Q: What does HSE give for CdF6Si (space group #148) (remark: doubtful: it includes the strain energy of another functional's geometry)?
A: The ΔEf is -3.0 eV/atom.

Task: estimate the GGA-PBEsol result for AgFSrTe (space group #129).
Answer: incompressibility 54 GPa

Task: estimate the rev-vdW-DF2 result for Ge3O8Sn5 (space group #99) (+1.5% biaxial strain in the (001) plane).
Answer: strain-induced change in total energy 3.645 meV per atom and avg. in-plane stress (+ = tension) 2.472 GPa

Task: estimate the HISS result for Ge2NiPd (space group #11) (-3.6% uniaxial strain along [001], other dimensions held).
Answer: electronic DOS in a window of about ±0.2 eV centered on the Fermi energy 0.212 states/eV per atom

Q: What does B1WC give for NaLi2AcBi2 (space group P-3m1)?
A: The cell volume per atom is 27 Å3/atom.

Q: What does MACE-MPA-0 (machine-learned potential) give for Au2CuIn (space group #123) (remark: without LO-TO splitting)?
A: The highest-frequency Γ mode without LO–TO splitting is 146 cm^-1.

Task: estimate the r²SCAN result for Sc2Se3 (space group #70) (-1.5% uniaxial strain along [001]).
Answer: lattice constant a 7.776 Å, unit-cell edge length b 10.91 Å, cell length c 22.76 Å, density 4.498 g/cm^3, average distance from each atom to its closest neighbor 2.689 Å and min. Se–1NN distance 2.689 Å
Experimentally, Sc2Se3 (Fddd) has a = 7.668, b = 10.846 Å (diffraction cell quoted from ICSD 651804, on the paper's own axes). Experimentally, unstrained Sc2Se3 (Sc2S3 type, orthorhombic, Fddd) has a density of 4.55 g/cm³ (298 K).

Q: What does r²SCAN give for AlGa6P6Sb (space group #160)?
A: The ΔEf is -0.5 eV/atom.

Q: What does SevenNet-l3i5 (machine-learned potential) give for Al3Co4Nb2 (space group #164)?
A: The cell volume per atom is 13 Å3/atom.

Task: estimate the r2SCAN+D3(BJ) result for Sn4TeS7 (space group P3m1) (+3% biaxial strain in the (0001) plane).
Answer: cell volume per atom 25 Å3/atom

Q: What does vdW-DF-cx give for Co2WY2 (space group #71) (remark: doubtful: it includes the strain energy of another functional's geometry)?
A: The ΔEf is -0.1 eV/atom.

Task: estimate the r²SCAN result for OSeSn (space group #144) (+1% biaxial strain in the (0001) plane).
Answer: lattice strain Δd/d0 of the (0001) planes -0.657 %